Within BEEF-vdW, La3Ag2NiSn3 (space group P-62m) is found to have a cell volume per atom of 26 A^3/atom. Within r2SCAN, Sr3YPd4 (space group Cm, monoclinic) is found to have a cell volume per atom of 26 A^3/atom. Within r2SCAN, Ru3Pt2NiAl2 (space group P4/mmm, tetragonal) is found to have a cell volume per atom of 13 A^3/atom. ZnGaNO (space group Pmc2_1, orthorhombic) was studied in PBEsol, where its cell volume per atom equals 12 A^3/atom. Ti6Cu4In3Pb3 (space group Amm2, orthorhombic) was studied in r2SCAN+rVV10, where its cell volume per atom equals 18 A^3/atom. Ba5AuAg4 (space group P4/mmm) was studied in r2SCAN, where its cell volume per atom equals 34 A^3/atom. Within PBEsol, SrCa3Zn (space group Cm, monoclinic) is found to have a cell volume per atom of 36 A^3/atom. Within PBEsol, Ti2Co3NiSiGe3 (space group P1) is found to have a cell volume per atom of 13 A^3/atom. Within LDA, YScAlIn3Te6 (space group C2, monoclinic) is found to have a cell volume per atom of 29 A^3/atom. When WIr (Pmma) is measured, the volume is 14.78 Å³/atom (diffraction). Within PBEsol, B19 WIr is found to have a cell volume per atom of 15 A^3/atom. Within LDA, IrCoRhAl4 (space group Amm2, orthorhombic) is found to have a cell volume per atom of 14 A^3/atom. Cu2GeS3 (space group Imm2, orthorhombic) was studied in MACE-MPA-0 (machine-learned potential), where its cell volume per atom equals 19 A^3/atom. Within PBEsol, BaAuBiSe3 (space group P21/m) is found to have a cell volume per atom of 28 A^3/atom. Experimentally, ZnAs2 (P21/c) has a volume of 23.29 Å³/atom (diffraction). ZnAs2 (space group P4_32_12, tetragonal) was studied in r2SCAN+D3(BJ)-ATM, where its cell volume per atom equals 23 A^3/atom. Experiment gives Pb (Fm-3m) a volume of 30.33 Å³/atom (diffraction). Within HSE06, Pb (space group I4_1/amd, tetragonal) is found to have a cell volume per atom of 32 A^3/atom. Within MACE-MPA-0 (machine-learned potential), Ca3Pd2As4 (space group C2/m, monoclinic) is found to have a cell volume per atom of 22 A^3/atom.